Computed values

With r²SCAN, we obtain for Ba6Pd5 in R-3 an atomic volume of 31.0 Å³ per atom.
With r2SCAN+rVV10, we obtain for Ba4Ge2O in P21/m, #11 an atomic volume of 33.8 Å³ per atom.
Calculations on Pb2Lu2Bi4O11 in Cm, #8 with r2SCAN+U yield an atomic volume of 16.6 Å³ per atom.
With vdW-DF-cx, we obtain for BiPd2Te3 in Cm an atomic volume of 24.7 Å³ per atom.
Calculations on HfFeSn in F-43m with r²SCAN yield an atomic volume of 20.1 Å³ per atom.
With r²SCAN, we obtain for YbIrIn in Pnma an atomic volume of 21.1 Å³ per atom.
With r2SCAN+rVV10, we obtain for Ba2Ca3Sb3 in P63/mcm an atomic volume of 36.5 Å³ per atom.
When V2O5 (Pmmn) is measured, the volume is 12.91 Å³/atom (diffraction). Calculations on V2O5 (vanadium pentoxide) in Fdd2, #43 with r2SCAN+rVV10 yield an atomic volume of 16.0 Å³ per atom.
With r²SCAN, we obtain for Pt2SbTe3 in R-3, #148 an atomic volume of 24.1 Å³ per atom.
Calculations on NaCa14Ru(O2)16 in I4/mmm, #139 with r²SCAN yield an atomic volume of 12.0 Å³ per atom.
Measurements on OsTe2 (Pa-3) find a volume of 21.81 Å³/atom (diffraction). With r2SCAN+rVV10, we obtain for marcasite-type osmium ditelluride an atomic volume of 23.0 Å³ per atom.
Calculations on Sr2Pb5Cu2S8 in Cccm, #66 with r²SCAN yield an atomic volume of 24.9 Å³ per atom.